DFT (PBE) predicts that orthorhombic ordered Nb0.75Ta0.25O2 (C222) (applied [100]–[001] shear of +1.5%) has a density of states within about 0.4 eV of the Fermi level of 0.195 states/eV per atom.
DFT (PBE) predicts that orthorhombic Co2Ge (Pnma) (uniaxially strained by -1.5% along [100]) has a lattice constant a of 4.962 Å, a lattice constant b of 3.850 Å, a lattice constant c of 7.242 Å, a density of 9.146 g/cm³, a mean distance to the nearest neighbour of 2.376 Å and a shortest distance from Co to its first shell of neighbours of 2.358 Å. Experiment gives Co2Ge (orthorhombic Co2Si-type, Pnma) a = 5.02, b = 3.82, c = 7.26 Å (XRD, on the paper's own axes). Experiment gives unstrained Co2Ge (hexagonal, P63/mmc) a density of 8.91 g/cm³ (theoretical).
DFT (r2SCAN) predicts that TiV2W3N6 (Imm2) (+3% uniaxial strain along [001], other dimensions held) has a mean distance to the nearest neighbour of 2.138 Å, a shortest distance from W to its first shell of neighbours of 2.130 Å and a longest distance from W to its first shell of neighbours of 2.184 Å.
PW91 predicts that monoclinic CuIn4 (C2/m) has a density of states within about 0.2 eV of the Fermi level of 0.442 states/eV per atom.
DFT (PBEsol) predicts that orthorhombic ordered Ta0.5Nb0.5P (Imm2) (remark: without LO-TO splitting) has a top optical phonon of 405 cm-1.
DFT (PBE) predicts that tetragonal ordered InP0.25As0.75 (I-42m) (remark: without LO-TO splitting) has a top optical phonon of 287 cm-1.
DFT (PBE) gives trigonal HfSiCSn (P3m1) a density of 7.334 g/cm³, a mean distance to the nearest neighbour of 2.289 Å, a lattice constant a of 3.353 Å, a lattice constant c of 15.69 Å and a mean distance from the Hf site to its first shell of neighbours of 2.820 Å.
WC gives cubic Ag2Se (Pn-3m) a computed smallest direct gap of 1.388 eV. Measurements on Ag2Se (P212121) find a band gap of 0.07 eV (approximate).
GLLB-SC gives rhombohedral BaTiO3 (+2.4% equibiaxial strain in (0001), other strain components zero) (remark: doubtful) a hole mass (harmonic mean over directions) of 1.666 m_e.
PET-OMAD-S (machine-learned potential) gives trigonal GaAl2Sb3 (P3m1) (uniaxially strained by -2.4% along [0001]) a lowest optical phonon at the zone centre (negative if imaginary) of 40.70 cm⁻¹.
DFT (PBEsol) predicts that hexagonal Zr5CuPb3 (P63/mcm) has a volume of 22 Å³/atom.
SevenNet-l3i5 (machine-learned potential) gives monoclinic Sc2GaAlO6 (Cm) a shear modulus (Hill average) of 59.90 GPa, a Young's modulus (Hill average) of 154.3 GPa, a Poisson's ratio (Hill average) of 0.288, a longitudinal speed of sound in a polycrystal of 6.983 km/s, a transverse speed of sound in a polycrystal of 3.812 km/s and an elastic Debye temperature of 562.6 K.
DFT (r2SCAN) predicts that rhombohedral ReSSe (R3m) has a density of states within about 0.2 eV of the Fermi level of 0.668 states/eV per atom and a mean Fermi velocity of 3.642 10⁵ m/s.
DFT (PBE) gives tetragonal Mg6CdFeO8 (P4/mmm) (+1% equibiaxial strain in (001), other strain components zero) a mean distance to the nearest neighbour of 2.123 Å, a shortest distance from Cd to its first shell of neighbours of 2.212 Å and a longest distance from Cd to its first shell of neighbours of 2.308 Å.
DFT (PBEsol) predicts that trigonal Zr2MoN3 (P-3m1) (uniaxially strained by -0.8% along [0001]) has a mean transverse strain of 0.305 %.
GLLB-SC predicts that rhombohedral Pb2HfTiO6 (R3m) ((11-20) in-plane biaxial strain of +1.5%) has a mean electron mass of 1.35 m_e.
PBE+D3(BJ) predicts that hexagonal WS2 (P63/mmc) (at 1 GPa) has a lattice constant a of 3.145 Å, a lattice constant c of 11.98 Å, a density of 8.022 g/cm³, a mean distance to the nearest neighbour of 2.404 Å, a shortest distance from W to its first shell of neighbours of 2.404 Å and a longest distance from W to its first shell of neighbours of 2.404 Å. As measured, WS2 (P63/mmc) at ambient pressure has a density of 7.73 g/cm³. As measured, WS2 (tungstenite, P63/mmc) at ambient pressure has a = 3.18 Å.
PBE+D3(BJ) gives monoclinic Hf3Ta2S2Se8 (Cm) an energy of formation of -1.2 eV/atom.
DFT (PBE) predicts that NaLaSn2O6 (P4/mmm) (remark: doubtful) has a hole mass (harmonic mean over directions) of 1.992 m_e.
DFT (PBE) gives FeNiS4 (P2/m) (-0.5% uniaxial strain along [100]) a density of states within about 0.2 eV of the Fermi level of 0.561 states/eV per atom.
GFN1-xTB (tight binding) predicts that cubic WS3 (Pm-3m) ((001) in-plane biaxial strain of +4.5%) has a volume of 27 Å³/atom.
PET-OMat-S (machine-learned potential) gives hexagonal CoPt (P63/mmc) a bulk modulus of 201 GPa.
AM05 gives LaLuAl2O6 (R32) a computed smallest direct gap of 4.947 eV.
DFT (PBEsol) gives a two-dimensional structure of NbSeI2 (ε_biax = +1.2% in plane) an electron affinity of 4.5 eV.
DFT (PBE) gives trigonal Cu2InAlS4 (P-3m1) (remark: without LO-TO splitting) a top optical phonon of 438 cm-1.
MACE-MPA-0 (machine-learned potential) gives monoclinic Bi4PO4Br (C2/m) a volume of 20 Å³/atom.
rigid-ion Morse (force field) predicts that monoclinic Sn2GeSiO8 (Pm) ((001) in-plane biaxial strain of +3%) has an energy relative to the unstrained cell of 20.25 meV/atom and a mean in-plane stress, positive in tension of 10.02 GPa.
DFT (LDA) predicts that trigonal ScSbTe3 (P3m1) has a mean electron mass of 1.58 m_e.
LAK gives a two-dimensional structure of Sb2Ge3O9 (in-plane uniaxial ε = +1.5%, ⊥ shortest lattice translation, other dimensions kept constant) an ionization energy of 6.7 eV.
rev-vdW-DF2 gives Pb2Bi2Se5 (P-3m1) (+2% biaxial strain in the (0001) plane, other dimensions held) a mean distance to the nearest neighbour of 3.006 Å, a shortest distance from Pb to its first shell of neighbours of 3.085 Å and a longest distance from Pb to its first shell of neighbours of 3.097 Å.
rev-vdW-DF2 gives tetragonal Cs2BaSnBr2Cl4 (I4/mmm) a computed band gap of 3.3 eV.
DFT (PBEsol) gives ScBi2AlO6 (R3) an energy of formation of -2.3 eV/atom.